Calculated properties

According to HSE06, Sr<sub>2</sub>IrPtGa<sub>4</sub> (Amm2) has a calculated band gap of 0.00 eV.
At the r2SCAN level, LiIrNiGa (F-43m) shows a calculated band gap of 0.00 eV.
According to HISS, CaGaAsO (P63mc) (+0.75% shear strain between [0001] and [1-100]) has a calculated band gap of 2.83 eV.
According to r2SCAN+D3(BJ), CH<sub>3</sub>N<sub>3</sub>O<sub>2</sub>Se (P-1) (under an applied pressure of 4 GPa) has a calculated band gap of 3.80 eV.
According to HSE06, CaCo<sub>3</sub>SiGe<sub>3</sub>O<sub>12</sub> (R-3) has a calculated band gap of 3.75 eV.
At the r2SCAN level, Pt<sub>2</sub>Ni<sub>2</sub>AgRu<sub>3</sub> (Amm2) shows a calculated band gap of 0.00 eV.
According to LDA, GeI<sub>4</sub> (I-42m) (under an applied pressure of 6 GPa) has a calculated band gap of 0.00 eV.
At the HSE06 level, MgMnSe<sub>2</sub> (P4/mmm) (under an applied pressure of 5 GPa) (remark: not the ground state; doubtful) shows a calculated band gap of 0.81 eV.
According to HSE06, Mn3P (I-4) (+0.8% uniaxial strain along [001]) has a calculated band gap of 0.00 eV. In the lab, unstrained Mn3P (I-4) shows a band gap of 0 eV (a metal, no gap).
According to evGW@r2SCAN, LaY<sub>2</sub>Sc<sub>3</sub>O<sub>9</sub> (Cm) has a calculated band gap of 5.78 eV.
According to WC, Ti<sub>5</sub>Ga<sub>2</sub>N<sub>3</sub> (R-3m) has a calculated band gap of 0.00 eV.
According to CAM-B3LYP, Na4C4P3N (Pmm2) has a calculated band gap of 6.31 eV.
According to RS-DDH, Sr2Zr3O8 (C2/m) has a calculated band gap of 6.53 eV.
At the HSE06 level, SC16 GaAs ((001) in-plane biaxial strain of +2.4%) shows a calculated band gap of 0.00 eV. In experiments on GaAs (phase not stated), the band gap is 1.43 eV (low-temperature grown).
According to PBEsol, BaPb2Te3 (P-3m1) (+0.5% biaxial strain in the (0001) plane) has a calculated band gap of 1.13 eV.
According to WC, MoCo<sub>4</sub>Al<sub>5</sub> (P4/mmm) ((001) in-plane biaxial strain of -2.4%) has a calculated band gap of 0.00 eV.
According to HSE06, Ru<sub>2</sub>Rh<sub>4</sub>CoCu (C222) has a calculated band gap of 0.00 eV.
According to rVV10, C<sub>12</sub>H<sub>4</sub>I<sub>4</sub>O<sub>2</sub>S<sub>4</sub> (P-1) ((100) in-plane biaxial strain of +0.5%) has a calculated band gap of 0.00 eV.
According to HSE06, MgTiCdGa (Pmmm) ((010) in-plane biaxial strain of -1%) has a calculated band gap of 0.00 eV.
At the LDA level, PI<sub>5</sub> (P4/nmm) (under an applied pressure of 8 GPa) shows a calculated band gap of 0.00 eV.
According to r2SCAN, a sheet of SnGeBi<sub>4</sub>Se<sub>8</sub> (remark: doubtful: so small a gap may close between the k-points) has a calculated band gap of 0.07 eV.
At the HISS level, C<sub>10</sub>F<sub>8</sub> (P2<sub>1</sub>/c) (+2.4% strain along [010], no Poisson relaxation) shows a calculated band gap of 4.31 eV.
According to TM, Ta<sub>3</sub>W<sub>2</sub>Mo (Cmmm) ((100) in-plane biaxial strain of +1%) has a calculated band gap of 0.00 eV.
According to HSE06, Cu<sub>4</sub>In<sub>4</sub>Se<sub>7</sub>S (Imm2) (-3.6% strain along [010], no Poisson relaxation) has a calculated band gap of 0.76 eV.
At the PBEsol+DMFT level, Fe<sub>5</sub>CoPt<sub>4</sub> (Cmmm) shows a calculated band gap of 0.00 eV.
At the vdW-DF-cx level, Sn5Se6 (R-3m) shows a calculated band gap of 0.00 eV.
At the HSE06 level, LiAl<sub>2</sub>NbO<sub>6</sub> (R3) shows a calculated band gap of 5.28 eV.
At the HSE12s level, Hf<sub>4</sub>InBi (Cmmm) shows a calculated band gap of 0.00 eV.
According to PBEsol, ZnY2SnN4 (I-42m) has a calculated band gap of 0.61 eV.
At the HISS level, Hf<sub>3</sub>AlAs (Cmcm) shows a calculated band gap of 0.00 eV.
At the HSE06 level, Mn2N (Pnnm) (+2% biaxial strain in the (001) plane) shows a calculated band gap of 0.00 eV.
According to PBEsol+DMFT, Fe7Si (I4/mmm) has a calculated band gap of 0.00 eV.